| compound | symmetry | case | expt. | functional | remark | result |
|---|---|---|---|---|---|---|
| monoclinic GeSi2O6 | C2/c, No. 15 | - | - | rigid-ion Morse (force field) | - | volume 11.0 Å3/atom |
| monoclinic Au3Al2GaTe6 | Cm, No. 8 | - | - | revPBE | - | D(E) averaged from about 0.4 eV below to about 0.4 eV above EF 0.315 states/eV per atom |
| CsNa2CuS2 | P4mm | - | - | PBEsol | - | effective mass of electrons 0.21 m_0 |
| NiAgCu | P3m1 | - | - | r²SCAN | doubtful | average vF 5.355 10⁵ m/s |
| cubic Nb4CN3 | Pm-3m, No. 221 | - | - | PET-OMat-S (machine-learned potential) | without LO-TO splitting | ω_max(Γ) 506 cm⁻¹ |
| wurtzite CuCl | - | - | CuCl (γ): band gap 3.4 eV (direct) | PBE | - | calculated VBM–CBM gap 0.96 eV |
| monoclinic In2O3 | C2/m, No. 12 | (100) plane strained biaxially by -2% | unstrained In2O3 (R-3c): volume 12.61 Å³/atom (diffraction) | PBEsol | - | volume 13.0 Å3/atom |
| tetragonal MgCd2ZnTe4 | I-4, No. 82 | (001) plane strained biaxially by +0.5% | - | PET-OMat-S (machine-learned potential) | - | volume 34.2 Å3/atom |
| Hg2Zn2SeTe3 | Pm | +1% biaxial strain in the (001) plane | - | Stillinger-Weber (force field) | - | strain energy 1.508 meV atom⁻¹; ⟨σ∥⟩ (tension positive) 0.819 GPa |
| trigonal InGa7Te8 | P3m1, No. 156 | - | - | SevenNet-0+D3(BJ) (machine-learned potential) | without LO-TO splitting | ω_max(Γ) 256 cm⁻¹ |
| rhombohedral GeSi7 | R3, No. 146 | - | - | GFN1-xTB (tight binding) | - | D(E) averaged from about 0.2 eV below to about 0.2 eV above EF 0.116 states/eV per atom |
| In2GaSb3 | Imm2 | - | - | PBE | - | volume 34.2 Å3/atom |
| B1 KF | - | +1.5% strain applied along the [111] axis | unstrained KF (Fm-3m): band gap 11.0 eV | LDA | - | calculated VBM–CBM gap 6.35 eV |
| hexagonal InGaTe2 | P-6m2, No. 187 | (0001) plane strained biaxially by +0.8% | - | PBE+D3(BJ) | - | strain energy 0.766 meV atom⁻¹; ⟨σ∥⟩ (tension positive) 0.559 GPa |
| cubic RbTaO3 | Pm-3m, No. 221 | - | - | r2SCAN+D3(BJ)-ATM | - | ΔE relative to Amm2 1.79 meV atom⁻¹ |
| CoAl | C2/m | no spin | - | PBE | - | volume 12.1 Å3/atom |